When ZrNbCSi (R3m, no. 160) is calculated with PBE, the formation energy is -0.60 eV/atom.
When In2AlP2As (P3m1) is calculated with PBEsol, the formation energy is -0.28 eV/atom.
We ran LAK on Hf2ZrSiO8 (I-4m2, no. 119) and found that its formation energy is -3.52 eV/atom.
We ran MACE-MPA-0 (machine-learned potential) on MoGeSi (Cm, no. 8) and found that its formation energy is -0.31 eV/atom.
When ZrSiO4 (P321, no. 150) is calculated with PBEsol, the formation energy is -3.00 eV/atom. When ZrSiO4 (zircon, I41/amd) is measured, the formation enthalpy is -2033.4 kJ/mol (298 K).
We ran r2SCAN on BaSrTi2O6 (Fm-3m) (remark: doubtful: it includes the strain energy of another functional's geometry) and found that its formation energy is -3.43 eV/atom.
We ran PBE on Co5Ag2Cu (P3m1, no. 156) (remark: doubtful: it includes the strain energy of another functional's geometry) and found that its formation energy is 0.26 eV/atom.
We ran MS2 on Cs3ScBr6 (Fm-3m, no. 225) (remark: doubtful: it includes the strain energy of another functional's geometry) and found that its formation energy is -1.96 eV/atom.
We ran r²SCAN+D3(BJ) on Sb4S3Te3 (C2/m) and found that its formation energy is -0.18 eV/atom.
When Pb2TiSiO6 (P4/mmm, no. 123) is calculated with PBE (remark: doubtful: it includes the strain energy of another functional's geometry), the formation energy is -1.99 eV/atom.
We ran LDA on Cd4Rh2HgSi (R3m) and found that its formation energy is -0.04 eV/atom.
We ran PBE on Ga2SbAs (R3m) and found that its formation energy is -0.24 eV/atom.
When SrHfSb6 (Cm, no. 8) is calculated with PET-MAD-S 1.6 (machine-learned potential), the formation energy is -0.24 eV/atom.
We ran AM05 on TiCu (P3m1) (remark: doubtful: it includes the strain energy of another functional's geometry) and found that its formation energy is 0.10 eV/atom. Experimentally, TiCu (P4/nmm) has a formation enthalpy of -22.25 kJ/mol (calorimetry).
When Co5Ag6Ir (P3m1) is calculated with BLYP (remark: doubtful: it includes the strain energy of another functional's geometry), the formation energy is 0.34 eV/atom.
When Au3Ag3Sn2 (P-6m2, no. 187) is calculated with revTPSS (remark: doubtful: it includes the strain energy of another functional's geometry), the formation energy is -0.11 eV/atom.
When LuSc2F9 (Cmmm) is calculated with PET-MAD-S 1.6 (machine-learned potential), the formation energy is -4.30 eV/atom.
We ran PBE on Cu2InAlO4 (P2/m, no. 10) and found that its formation energy is -1.55 eV/atom.
When Si4C3Ge (P3m1, no. 156) is calculated with LDA (remark: doubtful: it includes the strain energy of another functional's geometry), the formation energy is 0.07 eV/atom.
We ran PBEsol on CsCu2Br3 (Cmcm) and found that its formation energy is -0.91 eV/atom.
We ran r2SCAN on HfTiNbN3 (P-3m1, no. 164) (P-3m1 ordered phase, 0% dissimilar pairs) and found that its formation energy is -1.70 eV/atom.
When Pb3Ge5 (Cm, no. 8) is calculated with PET-OMAD-S (machine-learned potential), the formation energy is 0.25 eV/atom.
When ScAlSi2O7 (C2, no. 5) is calculated with SevenNet-l3i5 (machine-learned potential), the formation energy is -2.99 eV/atom.
We ran PBEsol on IrRh4Al5 (P4/m, no. 83) and found that its formation energy is -1.07 eV/atom.
We ran r²SCAN+rVV10 on Ag3Pd3Sn2 (P-6m2, no. 187) (remark: doubtful: it includes the strain energy of another functional's geometry) and found that its formation energy is -0.23 eV/atom.
When Pb3Se2Te (C2/c, no. 15) is calculated with LDA (remark: doubtful: it includes the strain energy of another functional's geometry), the formation energy is -0.44 eV/atom.
When Pb2BiVO6 (Pmm2, no. 25) is calculated with PBE, the formation energy is -1.42 eV/atom.
We ran r2SCAN on alpha-quartz SiO2 (P3221) and found that its formation energy is -3.06 eV/atom. Measurements on it find a formation enthalpy of -910.9 kJ/mol (low quartz (α-quartz), 298 K).
When Pb4C3Ge (R3m, no. 160) is calculated with LDA (remark: doubtful: it includes the strain energy of another functional's geometry), the formation energy is 1.32 eV/atom.
When a 2D form of Bi2Te2S is calculated with PET-OMat-S (machine-learned potential), the formation energy is -0.29 eV/atom.
We ran MACE-MPA-0 (machine-learned potential) on SrNb3C6 (R3m, no. 160) and found that its formation energy is 0.09 eV/atom.
When Hf2Mo2CN3 (P-6m2, no. 187) is calculated with PBE (remark: doubtful: it includes the strain energy of another functional's geometry), the formation energy is -0.72 eV/atom.